{"formula": "Ni2Rh2AsP", "sg": "No. 99", "case": "Bi(As) defect, 1 of 4 replaced", "xc": "PBEsol", "electronic density of states near the Fermi level (within about 0.4 eV) [states/eV per atom]": 0.259}
{"formula": "AgGaSe2", "sg": "Pna21", "xc": "HSE06", "V/N [Å³ per atom]": 25.2, "experiment": "AgGaSe2 (I-42d): volume = 24.26 Å³/atom (diffraction)"}
{"formula": "In4Al3As2Sb5", "sg": "Cm", "case": "Pb substituting for In (site 3 of 4), 1 in 12", "xc": "rMS-RPBEl", "remark": "doubtful", "net spin magnetic moment per cell [μB]": 0.378, "maximum site-projected spin moment [μB]": 0.037}
{"formula": "hafnium germanate", "sg": "No. 125", "case": "Y(Hf) defect, 1 of 8 replaced", "xc": "PBEsol", "substitution energy E_sub [eV]": 1.97}
{"formula": "Fe2PdAl2B2", "sg": "Cmmm", "case": "neutral B vacancy, 35-atom cell", "xc": "PBEsol", "remark": "doubtful", "net spin magnetic moment per cell [μB]": 9.129}
{"formula": "K2NaInBr4", "sg": "P2/m", "case": "Ni substituting for In, 1 in 4", "xc": "PBEsol", "net spin magnetic moment per cell [μB]": 1, "maximum site-projected spin moment [μB]": 0.863}
{"formula": "TaMg2N3", "sg": "No. 12", "xc": "LDA", "hole conductivity effective mass (directional harmonic mean) [mₑ]": 0.501}
{"formula": "AlCuAg(010) surface", "sg": "No. 11", "case": "slab thickness = 8.8 Å", "xc": "optPBE-vdW", "remark": "doubtful: it includes the strain energy of another functional's geometry", "surface energy σ [J/m^2]": 0.92}
{"formula": "Ni3Pd2Ru3Ge8", "sg": "No. 6", "case": "neutral Ru(i) defect, supercell size: 32 atoms, reference: pure elements", "xc": "PET-OMat-S (machine-learned potential)", "E_form [eV]": 2.34}
{"formula": "LuVO4", "sg": "C2/c", "case": "Sc substituting for Lu, 1 in 4", "xc": "vdW-DF-cx", "theoretical largest E_g near the Fermi energy [eV]": 2.508, "theoretical energy separation between the highest filled and lowest empty states [eV]": 2.508, "experiment": "undoped LuVO4 (I41/amd): band gap = 3.8 eV (single crystal)"}
{"formula": "Bi2ZnSr", "sg": "No. 139", "case": "neutral C(i) defect, supercell size: 32 atoms, reference: pure elements", "xc": "optB88-vdW", "remark": "doubtful: it includes the strain energy of another functional's geometry", "E_form [eV]": 4.16}
{"formula": "Ga4Co8NbTa3", "sg": "No. 221", "xc": "MACE-MPA-0 (machine-learned potential)", "V/N [Å³ per atom]": 13.0}
{"formula": "Al2MnMo3C2", "sg": "No. 156", "xc": "PBEsol", "minimum optical phonon frequency ω_min at the Γ point (imaginary modes negative) [cm⁻¹]": 81.58}
{"formula": "Nb2Ru", "sg": "P-3m1", "case": "(10-10) surface, 15.6 Å film", "xc": "r²SCAN", "surface energy σ [J/m^2]": 2.71}
{"formula": "NiAuSb(110) surface", "sg": "No. 216", "case": "slab thickness = 4.2 Å", "xc": "r²SCAN", "workfunction [eV]": 4.71}
{"formula": "PtCo2Fe", "case": "(100) thin film, around 7 Å in thickness", "xc": "PBEsol", "electronic density of states near the Fermi level (within about 0.2 eV) [states/eV per atom]": 1.090, "near-E_F spin polarization [%]": -60.78, "maximum site-projected spin moment [μB]": 2.993}
{"formula": "AlV3Nb2", "sg": "No. 166", "case": "Hf(V) defect, 1 of 12 replaced", "xc": "r²SCAN", "unit-cell parameter a [angstrom]": 4.938, "unit-cell parameter c [angstrom]": 13.25, "⟨d_NN⟩ (dopant site, 6-fold coordination) [angstrom]": 2.680, "ΔV_atom/V_atom [%]": 2.534}
{"formula": "Co7Nb2", "case": "(001) thin film, ~12 Å thick, outermost Co replaced by Cu", "xc": "WC", "net spin moment [μB per atom]": 0.41}
{"formula": "RhCaGeSi2(100) surface", "sg": "No. 107", "case": "slab thickness = 4.2 Å", "xc": "r²SCAN", "surface energy σ [J/m^2]": 1.11}
{"formula": "Cd2ZnHg3S3Se3", "sg": "Cm", "xc": "PBEsol", "reflectivity R(λ = 589 nm) [%]": 29.05, "real refractive index (589 nm)": 3.147, "imaginary refractive index (589 nm)": 0.738, "real refractive index (193 nm)": 2.110, "imaginary refractive index (193 nm)": 1.535}
{"formula": "Al9CoMo2", "sg": "No. 1", "case": "neutral Al(Mo) defect (next to 9 Al and 3 Co), 36 atoms per supercell", "xc": "BEEF-vdW", "electronic density of states near the Fermi level (within about 0.4 eV) [states/eV per atom]": 0.418, "near-E_F spin polarization [%]": -10.35, "net spin magnetic moment per cell [μB]": 2.377, "maximum site-projected spin moment [μB]": 0.565}
{"formula": "Pd6MnV2(100) surface", "sg": "No. 12", "case": "slab thickness = 8.1 Å", "xc": "r²SCAN", "workfunction [eV]": 4.02}
{"formula": "Ag2Zn2Sn", "sg": "P4/mbm", "case": "(100) surface, 11.7 Å film", "xc": "HSE06", "remark": "doubtful: it includes the strain energy of another functional's geometry", "surface energy σ [J/m^2]": 0.58}
{"formula": "GaV4GeC2(11-20) surface", "sg": "No. 187", "case": "slab thickness = 4.4 Å", "xc": "PBEsol", "surface energy σ [J/m^2]": 2.77}
{"formula": "Pd2ScMg2", "sg": "No. 164", "case": "Ag(Mg) defect, 1 of 12 replaced", "xc": "r²SCAN", "substitution energy E_sub [eV]": 0.50}
{"formula": "In3Ag8Au", "sg": "No. 156", "case": "Li(Ag) defect (site 7 of 8), 1 of 32 replaced", "xc": "PBEsol", "remark": "doubtful", "electronic density of states near the Fermi level (within about 0.4 eV) [states/eV per atom]": 0.246}
{"formula": "Li2RhAl", "sg": "F-43m", "xc": "PET-OMAD-S (machine-learned potential)", "V/N [Å³ per atom]": 13.0, "experiment": "volume = 13.57 Å³/atom (diffraction)"}
{"formula": "Sr2CaI6", "sg": "C2/m", "xc": "vdW-DF2", "remark": "doubtful", "effective mass of electrons [mₑ]": 0.80}
{"formula": "RuCo3", "sg": "P-3m1", "case": "(10-10) surface, 4.4 Å film", "xc": "r²SCAN", "net spin moment [μB per atom]": 1.46}
{"formula": "calcium metagermanate", "sg": "No. 15", "xc": "GW (G0W0 from PBE)", "theoretical largest E_g near the Fermi energy [eV]": 5.350, "theoretical energy separation between the highest filled and lowest empty states [eV]": 5.350}
{"formula": "Na2KSb(110) surface", "sg": "No. 225", "case": "slab thickness = 10.9 Å", "xc": "HISS", "ionization potential (IP) [eV]": 3.46}
{"formula": "Mg2Cd2SeTe3", "sg": "C2", "case": "neutral Mg vacancy (next to 1 Se and 3 Te), 32-atom cell", "xc": "PBEsol", "remark": "doubtful: the moment doesn't fit the electron count, so bands are partly filled on this k-mesh", "theoretical largest E_g near the Fermi energy [eV]": 1.088, "theoretical energy separation between the highest filled and lowest empty states [eV]": 0.000}